Compound, Symmetry, Method, Remark, Calculated band-gap energy [eV], measured
Pr3Si2S8Br, "C2/c, no. 15", HSE, 4f levels left out, 3.65, -
As2SeS2, "P21/c, no. 14", r2SCAN+D4, -, 1.29, "As2SeS2 (amorphous): optical gap 1.79 eV (298 K, glass; edge at 15% transmission, 0.178 cm thick (absorption about 8 cm-1), optical transmission)"
NaTeF5 (sodium pentafluorotellurate(IV)), "Pnma, no. 62", HSE, -, 6.88, -
Sc2Cu2Sr3O5S2, "I4/mmm, no. 139", HSE, -, 3.11, band gap 3.1 eV
In4Te3 (tetraindium tritelluride), "Pnnm, no. 58", r²SCAN, -, 0.37, band gap 0.48 eV
CaGa2P2, P63/mmc, DD-RSH-CAM with spin-orbit coupling, -, 0.80, -
Fe4TbB, "P6/mmm, no. 191", r²SCAN, 4f levels left out, 0.00, -
TaN2 (tantalum dinitride), "Pcca, no. 54", r²SCAN, -, 0.00, -
Sr3BaO4, "Pm-3m, no. 221", HSE, -, 3.93, -
CsK(ClO4)2, R-3m, DD-RSH-CAM with spin-orbit coupling, -, 11.54, -
Ti4ZnN3, "P63/mmc, no. 194", r2SCANh, -, 0.00, -
Na2CaP2O7 (sodium calcium pyrophosphate), "P-1, no. 2", HSE, -, 6.92, -
antiperovskite AlCe3N, "Pm-3m, no. 221", r²SCAN, -, 0.00, -
Mn3NbHf2, "Amm2, no. 38", r²SCAN, -, 0.00, -
Ga2Mg2SeS4, "P-3m1, no. 164", HSE, -, 1.34, -
SnTi3O8, "Immm, no. 71", G0W0 with spin-orbit coupling, -, 3.46, -
NiGeTeO6, "P-31c, no. 163", HSE, -, 4.23, -
Pb3V2O8, R-3m, DD-RSH-CAM with spin-orbit coupling, -, 4.63, -
double perovskite strontium yttrium niobate, -, HSE, -, 4.89, "band gap 3.9 eV (powder, diffuse reflectance)"
SnAl2ZnN4, "I-42m, no. 121", HSE, -, 2.88, -
CuBiO2, "P21/m, no. 11", HSE, -, 1.83, -
Mg2ScSbO6, R3, DD-RSH-CAM with spin-orbit coupling, -, 7.32, -
SnCsTeSe2, "P-1, no. 2", HSE, -, 1.35, -
Zn2CaN2, "P-3m1, no. 164", HSE, -, 1.95, "band gap 1.92 eV (trigonal, isostructural to CaMg2N2, ceramic, 300 K, photoluminescence)"
Mg2Na2O3, "P21/c, no. 14", DD-RSH-CAM, -, 6.57, -
SnRb2Si3O9, "P63/m, no. 176", HSE, -, 5.91, -
Cu2PbSiS4, "P3221, no. 154", HSE, -, 2.30, "Cu2PbSiS4 (α, trigonal): band gap 1.69 eV"
TiIn7Cd8Cs8F48, "P-1, no. 2", r²SCAN, -, 0.19, -
Cu11In9, P2/m, r²SCAN, -, 0.00, -
Ga7NiSi8O28, "P1, no. 1", PBE0, -, 3.63, -
CdIn2Se4 (cadmium indium selenide), "I-42m, no. 121", HSE, -, 1.66, CdIn2Se4 (phase not stated): band gap 1.55 eV (298 K)
zinc-blende ZnS, "F-43m, no. 216", QSGW, -, 4.35, "band gap 3.6 eV (sphalerite, at Γ)"